Simulation summary

When a sheet of Ge2PBr is calculated with r2SCAN, the calculated widest gap near the Fermi level is 1.421 eV and the calculated gap between filled and empty levels is 1.421 eV. When a neutral Mg vacancy defect in half-Heusler LiMgBi (F4̄3m) (simulation box of 24 atoms) is calculated with HSE06 (remark: doubtful: the moment doesn't fit the electron count, so bands are partly filled on this k-mesh), the calculated widest gap near the Fermi level is 0.879 eV, the calculated gap between filled and empty levels is 0.000 eV, the net spin moment of the cell is 0.750 μB and the largest spin moment on one atom is 0.131 μB. When undoped LiMgBi (antifluorite type, F-43m) is measured, the band gap is 0.4 eV. When a neutral Te vacancy defect in a sheet of Al₄TeSeS₂ (simulation box of 32 atoms) is calculated with r2SCAN, the calculated widest gap near the Fermi level is 1.457 eV and the calculated gap between filled and empty levels is 1.457 eV. We ran r2SCAN on a neutral Sc vacancy defect in Sc₂InGaN₄ (R3̄m) (simulation box of 32 atoms) and found that its calculated widest gap near the Fermi level is 1.740 eV and its calculated gap between filled and empty levels is 0.000 eV. We ran rev-vdW-DF2 on I substituting for Te (next to 3 W) in WMoSe2Te2 (P3m1) (1 in 8) and found that its calculated widest gap near the Fermi level is 0.346 eV and its calculated gap between filled and empty levels is 0.000 eV. When a neutral Li-on-Al antisite in LiAlBr4 (Cmmm) (48-atom cell) is calculated with HSE06, the calculated widest gap near the Fermi level is 3.612 eV, the calculated gap between filled and empty levels is 0.131 eV, the net spin moment of the cell is 0.000 μB and the largest spin moment on one atom is 0.001 μB. When a neutral Ge vacancy in GeSi2O6 (C2) (36-atom cell) is calculated with HSE06@PBE, the calculated widest gap near the Fermi level is 3.418 eV, the calculated gap between filled and empty levels is 1.268 eV, the net spin moment of the cell is 4 μB and the largest spin moment on one atom is 0.549 μB. When SiO₂ (I4₁/amd) is calculated with PBE+D4, the calculated widest gap near the Fermi level is 5.525 eV and the calculated gap between filled and empty levels is 5.525 eV. In experiments on SiO2 (phase not stated), the band gap is 9.0 eV (indirect). When a neutral O vacancy defect (site 3 of 3) in Ta₂O₅ (C2/m) (simulation box of 28 atoms) is calculated with HSE06@PBE, the calculated widest gap near the Fermi level is 3.428 eV and the calculated gap between filled and empty levels is 1.623 eV. Experimentally, undoped Ta2O5 (phase not stated) has a band gap of 4.0 eV (approximate). We ran PBE on a neutral N vacancy defect (site 3 of 4) in Ge₃Si₃N₈ (C2) (simulation box of 28 atoms) and found that its calculated widest gap near the Fermi level is 1.111 eV and its calculated gap between filled and empty levels is 0.279 eV. When a neutral Cd antisite on the Zn site in Cd₂ZnS₃ (Imm2) (simulation box of 30 atoms) is calculated with PBE, the calculated widest gap near the Fermi level is 1.234 eV and the calculated gap between filled and empty levels is 1.234 eV. We ran PBEsol on Mg₃Zn₄O₇ (R3m) and found that its calculated widest gap near the Fermi level is 1.129 eV and its calculated gap between filled and empty levels is 1.129 eV. We ran HSE06 on zincblende ZnS and found that its calculated widest gap near the Fermi level is 3.386 eV and its calculated gap between filled and empty levels is 3.386 eV. When it is measured, the band gap is 3.6 eV (sphalerite). We ran HSE03 on wurtzite GaP and found that its calculated widest gap near the Fermi level is 1.947 eV and its calculated gap between filled and empty levels is 1.947 eV. As measured, GaP (P63mc) has a band gap of 2.19 eV (nanostructure, film, 10 K, photoluminescence excitation). When a neutral N vacancy defect (site 2 of 2) in BN (P6̄m2) (simulation box of 36 atoms) is calculated with LDA (remark: doubtful: the moment doesn't fit the electron count, so bands are partly filled on this k-mesh), the calculated widest gap near the Fermi level is 2.854 eV and the calculated gap between filled and empty levels is 0.000 eV. Experiment gives undoped BN (P-6m2) an optical gap of 6.04 eV (deep-UV cryogenic micro-photoluminescence of the exciton). When a neutral P-on-As antisite in In2Al2P3As (Pm) (32-atom cell) is calculated with HSE06@PBE (remark: doubtful: the k-points may have missed a band edge, or a crossing of bands), the calculated widest gap near the Fermi level is 1.900 eV and the calculated gap between filled and empty levels is 1.900 eV. When the neutral In self-interstitial in InGaO₃ (R3̄) (simulation box of 40 atoms) is calculated with PBE+D3(BJ), the calculated widest gap near the Fermi level is 1.094 eV and the calculated gap between filled and empty levels is 0.000 eV. As measured, undoped InGaO3 (β-Ga2O3 type, C2/m) has a band gap of 3.3 eV (approximate). When WO₃ (Cmcm) is calculated with PBEsol, the calculated widest gap near the Fermi level is 1.152 eV and the calculated gap between filled and empty levels is 1.152 eV. Experimentally, WO3 (monoclinic, P21/c) has a band gap of 2.8 eV. When a N-for-O substitution in RbTlO (P4/nmm) (1-in-8 replacement) is calculated with PBE+D4, the calculated widest gap near the Fermi level is 0.590 eV and the calculated gap between filled and empty levels is 0.590 eV. We ran LDA on a neutral In vacancy defect (site 2 of 3) in In₃GaSe₄ (P3m1) (simulation box of 32 atoms) and found that its calculated widest gap near the Fermi level is 0.284 eV and its calculated gap between filled and empty levels is 0.000 eV. When Sc₂O₃ (R3̄c) is calculated with PBEsol, the calculated widest gap near the Fermi level is 4.167 eV and the calculated gap between filled and empty levels is 4.167 eV. Experiment gives Sc2O3 (Ia-3) a band gap of 6.0 eV (approximate). We ran PBE on a neutral O interstitial in GeSi3O8 (Cmmm) (24-atom cell) and found that its calculated widest gap near the Fermi level is 3.792 eV and its calculated gap between filled and empty levels is 3.792 eV. When a Bi-for-Ge substitution in SnGeSTe (R3m) (1-in-7 replacement) is calculated with LDA, the calculated widest gap near the Fermi level is 0.389 eV and the calculated gap between filled and empty levels is 0.000 eV. When a Pb-for-Cr substitution in NaLiCr₂O₄ (P1̄) (1-in-8 replacement) is calculated with HSEsol, the calculated widest gap near the Fermi level is 1.205 eV, the calculated gap between filled and empty levels is 0.949 eV, the net spin moment of the cell is 2 μB and the largest spin moment on one atom is 2.499 μB.